WC-type tantalum nitride by PET-OMAD-S (machine-learned potential) → average volume per atom 10.6 Å³ per atom; vs measured: volume = 10.78 Å³/atom (diffraction)
ZnAl2O4 spinel (space group Fd-3m), +1.6% uniaxial strain along [001] by PBEsol+D3 → average volume per atom 9.5 Å³ per atom; vs measured: unstrained ZnAl2O4 (Fd-3m): volume = 9.44 Å³/atom (diffraction)
cubic potassium tantalate, P = 2 GPa by LDA → average volume per atom 12.2 Å³ per atom; vs measured: KTaO3 (Pm-3m) at ambient pressure: volume = 12.69 Å³/atom (298 K, diffraction)
AlBP2 (space group P-4m2) by GGA-PBEsol → average volume per atom 15.7 Å³ per atom
GaAlSb2 (space group P-4m2) by PBE+D3(BJ) → average volume per atom 29.2 Å³ per atom
zircon-type LuPO4 (space group I41/amd), at 6 GPa by PET-OMAD-S (machine-learned potential) → average volume per atom 11.1 Å³ per atom; vs measured: LuPO4 (I41/amd) at ambient pressure: volume = 11.40 Å³/atom (diffraction)
GeSi3 (space group Fmm2), +2% uniaxial strain parallel to [100] by r²SCAN → average volume per atom 22.1 Å³ per atom
hcp Mg (space group P63/mmc) by vdW-DF2 → average volume per atom 22.9 Å³ per atom; vs measured: volume = 23.79 Å³/atom (diffraction)
VSe (vanadium monoselenide) (space group P63/mmc) by GGA-PBE (remark: not the ground state) → average volume per atom 17.9 Å³ per atom; vs measured: volume = 16.59 Å³/atom (diffraction)
NiAsSe (space group P213) by PET-OMAD-S (machine-learned potential) → average volume per atom 16.1 Å³ per atom; vs measured: volume = 16.66 Å³/atom (diffraction)
W3Nb2 (space group R-3m) by GGA-PBEsol → average volume per atom 16.3 Å³ per atom
cubic aluminum phosphide, P = 6 GPa by GGA-PBEsol → average volume per atom 19.2 Å³ per atom